| compound | symmetry | system | method | remark | result | experiment |
|---|---|---|---|---|---|---|
| CuGaS2 (copper thiogallate) | P3m1 | -2% isotropic strain within the (0001) plane | PET-OMat-S (machine-learned potential) | - | total energy per atom referenced to zero strain 7.001 meV atom⁻¹; mean biaxial stress (tension positive) -2.959 GPa | - |
| Si4Ge3Sn | Pm | -2% biaxial strain in the (001) plane | DFT (PBEsol) | - | a-axis length 6.436 Å; length of lattice vector b 3.901 Å; c 6.971 Å; density 4.260 g cm⁻³; average nearest-neighbour interatomic distance 2.374 Å; shortest Sn nearest-neighbour distance 2.511 Å | - |
| TiMoS4 | P-6m2 | -1.5% uniaxial strain along [1-100] | rev-vdW-DF2 | - | cell volume per atom 18.2 Å^3/atom | - |
| GeHf2N4 | Pm | - | LAK | doubtful | hole effective mass mh* harmonically averaged over directions 2.326 m0 | - |
| CaTiB4C4 | P4/m | -3% isotropic strain within the (001) plane | DFT (PBEsol) | - | εzz (z normal to the (001) plane) 0.517 % | - |
| Sc2InGaO6 (scandium indium gallium oxide) | R3 | -2.25% strain applied along the [11-20] axis | DFT (PBE) | - | mean transverse strain ε_trans 0.794 % | - |
| IrCuAl2 intermetallic | P3m1 | - | SevenNet-0 (machine-learned potential) | without LO-TO splitting | highest Γ-point phonon frequency 417 cm⁻¹ | - |
| CaAl2HfO6 (calcium aluminum hafnium oxide) | P4/mmm | - | DFT-LDA | - | ΔHf -3.46 eV atom⁻¹ | - |
| Sc2AlN3 (scandium aluminum nitride) | Immm | +1% isotropic strain within the (001) plane | PET-OMat-S (machine-learned potential) | - | cell volume per atom 10.8 Å^3/atom | - |
| Cd3SeTe2 | P3m1 | at 6 GPa | DFT-LDA | - | volume strain εV -9.216 % | - |
| Sn5SeTe4 | R-3m | +1% biaxial strain in the (0001) plane | DFT (PBEsol) | - | εzz (z normal to the (0001) plane) -1.033 % | - |
| ordered W0.5Mo0.5Te2 | P-3m1 | +1% strain applied along the [0001] axis | rev-vdW-DF2 | - | a-axis length 3.533 Å; c 28.46 Å; density 8.533 g cm⁻³; average nearest-neighbour interatomic distance 2.735 Å; shortest Te nearest-neighbour distance 2.732 Å; maximum distance from Te to its first-shell neighbors 2.737 Å | - |
| PtSnWSe6 (platinum tin tungsten selenide) | P3m1 | P = 2 GPa | DFT (PBEsol) | doubtful | electronic density of states near the Fermi level (within about 0.2 eV) 0.200 states/eV per atom | - |
| GeSiO4 | P2/c | +2% biaxial strain in the (001) plane | DFT (PBE) | doubtful | hole effective mass mh* harmonically averaged over directions 1.352 m0 | - |
| MoIrSi (molybdenum iridium silicide) | F-43m | - | PET-OMat-S (machine-learned potential) | - | cell volume per atom 16.7 Å^3/atom | - |
| YFeO3 (YFO) | P63/mmc | +1.5% isotropic strain within the (0001) plane | DFT (PBEsol) | not the ground state | magnetic moment 0.82 Bohr magnetons per atom | - |
| ordered Sn0.2Si0.3Ge0.5 | I-4m2 | -1.2% isotropic strain within the (001) plane | rSCAN | - | mean biaxial stress (tension positive) -1.632 GPa | - |
| alpha-quartz SiO2 | P3221 | +0.8% biaxial strain in the (0001) plane | DFT-LDA | - | cell volume per atom 12.3 Å^3/atom | unstrained SiO2 (P3121): volume = 12.56 Å³/atom (diffraction) |
| β-Si3N4 | P63/m | +2% biaxial strain in the (10-10) plane | DFT (PBEsol) | doubtful | total energy per atom referenced to zero strain 11.83 meV atom⁻¹ | - |
| InBi (indium monobismuthide) | Pmmn | - | LDA (VWN) | doubtful: it includes the strain energy of another functional's geometry | energy relative to the F-43m phase -55.78 meV atom⁻¹ | - |
| zinc-blende copper monobromide | - | +2% isotropic strain within the (111) plane | DFT (PBEsol) | - | minimum optical phonon frequency ω_min at the Γ point (imaginary modes negative) 136.8 cm⁻¹ | - |
| LiInSeTe | I212121 | - | HSE06@PBE | - | calculated Eg^dir 2.101 eV | - |
| ordered Cd0.5Zn0.5Se | P3m1 | - | DFT (PBE) | - | density 5.230 g cm⁻³; average nearest-neighbour interatomic distance 2.538 Å; a-axis length 4.207 Å; c 6.954 Å; shortest interatomic distance involving Cd 2.642 Å | - |
| hexagonal WO3 | P6/mmm | +1% uniaxial strain along [11-20], other dimensions held | DFT (PBE) | - | total energy per atom referenced to zero strain 1.566 meV atom⁻¹; uniaxial stress (+ tensile, − compressive) 3.630 GPa | - |
| matlockite-type SrFCl | P4/nmm | +2.4% biaxial strain in the (001) plane | DFT (PBEsol) | doubtful | hole effective mass mh* harmonically averaged over directions 1.494 m0 | - |
| W3Mo2N5 | P-6m2 | +1.6% uniaxial strain along [11-20] | DFT (PBEsol) | - | c 14.26 Å; density 13.35 g cm⁻³; average nearest-neighbour interatomic distance 2.160 Å; shortest N nearest-neighbour distance 2.144 Å; maximum distance from N to its first-shell neighbors 2.221 Å; mean transverse strain ε_trans -0.377 % | - |
| Ge2PBr | - | sheet, -1.2% uniaxial strain along a shortest lattice vector | HSE06@PBE | - | ionization potential (IP) 5.77 eV | - |
| WSeTe | P-3m1 | P-3m1 order with 25% unlike pairs | DFT (PBE) | doubtful: it includes the strain energy of another functional's geometry | ΔHf -0.20 eV atom⁻¹ | - |
| WFeB8 (tungsten iron boride) | C2/m | - | DFT (PBE) | - | calculated VBM–CBM gap 0.00 eV | - |
| BiInTe3 (bismuth indium telluride) | - | ultrathin sheet | HSE06+D4 | - | calculated Eg^dir 1.539 eV | - |
| PbI2 | - | sheet | PBE+D3(BJ) | without LO-TO splitting | highest Γ-point phonon frequency 126 cm⁻¹ | - |
| NiO (nickelous oxide) | F-43m | - | DFT-LDA | - | C12 185.2 GPa; C44 33.91 GPa; largest local spin magnetic moment μ_spin 0.974 μ_B | NiO (Fm-3m): ordered moment = 2 μB (for Ni, bulk) |